Crystal & Symmetry & Case & measured & Functional & Remark & Result \\
\hline
orthorhombic Hf5TaMo4Re2 & No. 38 & - & - & DFT (r2SCAN) & - & net spin moment 0.00 Bohr magnetons per atom \\
In4O6F & P-43m & - & - & r2SCAN+rVV10 & - & a-axis plasma frequency 2.25 eV; b-axis plasma frequency 2.25 eV; intraband plasma frequency for c-axis polarisation 2.25 eV; maximum plasma frequency over all directions 2.25 eV \\
Li2HfWN4 & Pc & - & - & DD-r2SCANH with spin-orbit coupling & - & offset of the lowest direct gap above the band gap computed with DD-r²SCANH 0.43 eV \\
orthorhombic aluminium orthoborate & No. 61 & spin-restricted & - & DFT (r2SCAN) & - & E_f -2.91 eV/atom \\
tetragonal Cu2ZnTiTe4 (100) surface & No. 111 & - & - & DFT (r2SCAN) & may be polar & γ_surf 0.50 J m⁻² \\
rhombohedral CdZnGe2O6 & No. 146 & temperature: 300, bands: hse06, carriers: electrons, doping: 19 & - & r2SCAN's bands fitted to HSE06's (with spin-orbit coupling) & - & bandgap of the input band structure (HSE06 with SOC) 3.19 eV \\
trigonal CaSn(OH)2S2 & No. 164 & - & - & TASK & - & calculated TASK lowest direct band gap minus fundamental band gap 0.39 eV \\
orthorhombic Sc4As2Se3 & No. 71 & - & - & DFT (r2SCAN) & - & mass per unit volume 4.63 g/cc; E_compound − E_competing phases 27 meV atom⁻¹; atomization energy per atom 5.04 eV/atom \\
orthorhombic Zn5Ga12O2N14 & No. 44 & temperature: 300 & - & hybrid DFT (HSE06) & - & maximum directional lattice thermal conductivity κ_lat at T = 300 K (BTE with HSE06 force constants) 54.16 W/mK; mean lattice contribution to the thermal conductivity at 300 K with all elements monoisotopic (Boltzmann equation, HSE06) 42.72 W/mK; τ_4ph⁻¹/τ_tot⁻¹ for heat-carrying phonons at T = 300 K (HSE06, Boltzmann equation) 3.9 %; phonon mean free path at which the normalized cumulative κL reaches 0.5 (BTE with HSE06, T = 300 K) 283.6 nm; phonon thermal conductivity along a at 300 K from the BTE with HSE06 force constants 54.16 W/mK; HSE06 phonon thermal conductivity in the b direction at 300 K from Boltzmann transport theory 9.82 W/mK \\
triclinic HgIn6Te4 (1-10) surface & No. 2 & - & - & r2SCAN+rVV10 & perhaps lowered by a distortion & γ_surf 0.36 J m⁻² \\
tetragonal K6Mg3H4F8 & No. 119 & - & - & TASK & - & calculated TASK lowest direct band gap minus fundamental band gap 0.02 eV \\
orthorhombic Zr2VCo & No. 62 & - & - & DFT (r2SCAN) & - & largest atom-resolved magnetic moment 1.48 μ_B; magnetization 0.00 T; Fermi-level spin polarization magnitude 0.00 %; lowest energy among non-FM spin configurations, referenced to FM -36 meV per magnetic atom \\
rhombohedral diarsenic trisulfide & No. 161 & temperature: 600, bands: hse06, doping: 21 & - & r2SCAN's bands fitted to HSE06's (with spin-orbit coupling) & - & HSE06+SOC band gap of the bands used (negative for band overlap) 2.17 eV \\
rhombohedral RbHg3Cd3GeAs3S12 & No. 146 & temperature: 300 & - & Boltzmann equation in r2SCAN+rVV10 & - & average lattice thermal conductivity at 300 K from the Boltzmann transport equation with r2SCAN 0.37 W/mK; 300 K lattice thermal conductivity (LTC) in the lowest-κ direction from r2SCAN Boltzmann transport calculations 0.34 W/mK; anisotropy factor κ_lat(max)/κ_lat(min) at T = 300 K from the BTE with the r2SCAN meta-GGA 1.23; mode-averaged phonon linewidth normalized by frequency at 300 K in r2SCAN with van der Waals corrections 6.0 %; relative coherence contribution to the lattice thermal conductivity at 300 K (dispersion-corrected r2SCAN) 42 % \\
Sc2OS & P63/mmc & (20-21) surface & - & r2SCAN+rVV10 & - & γ_surf 1.38 J m⁻² \\
orthorhombic In4Se2S & No. 58 & temperature: 300, bands: hse06, carriers: electrons, doping: 19 & - & strained cells' levels (r2SCAN, without spin-orbit coupling) & - & conduction-band deformation potential 2.4 eV \\
NaFeS2 & I-42d & - & NaFeS2 (I222): volume = 22.84 Å³/atom (diffraction) & DFT (r2SCAN) & - & atomic volume 22.9 Å³/atom \\
Pt2TiO6 & P42/mnm & temperature: 300 & - & r2SCAN+U & - & r2SCAN+U Boltzmann-transport lattice thermal conductivity κl along the highest-κ direction at 300 K 36.61 W/mK; average κL at 300 K without isotope scattering (r2SCAN+U, phonon BTE) 30.33 W/mK; Γ_4ph/Γ_total of heat-carrying phonons at 300 K (r2SCAN+U, BTE) 3.8 %; r2SCAN+U BTE phonon MFP at 50% thermal conductivity accumulation at 300 K 86.6 nm; κL along a at 300 K (BTE, r2SCAN+U) 26.70 W/mK; r2SCAN+U phonon thermal conductivity in the b direction at 300 K from the Boltzmann transport equation 26.70 W/mK \\
cubic NbCoSn & No. 216 & - & - & DFT (r2SCAN) & - & r2SCAN high-frequency relative permittivity 21.96 \\
cubic V3O4 & No. 217 & - & - & DFT (r2SCAN) & - & K0 124 GPa \\
orthorhombic LiHoMgWN4 & No. 33 & - & - & DFT (r2SCAN) & without LO-TO splitting & highest phonon wavenumber at q = 0 (without LO–TO splitting) 904 cm^-1 \\
orthorhombic Cu3GaTe4 & No. 31 & - & - & DFT (r2SCAN) & - & net spin moment 0.00 Bohr magnetons per atom \\
hexagonal beryllium telluride & No. 186 & - & BeTe (zinc blende, F-43m): smallest direct gap = 4.1 eV (300 K, optical reflection) & hybrid DFT (HSE06) & - & calculated minimum vertical gap between the valence and conduction bands 3.69 eV \\
PtTe5 & P21/m & - & - & DFT (r2SCAN) & - & E_f -0.13 eV/atom \\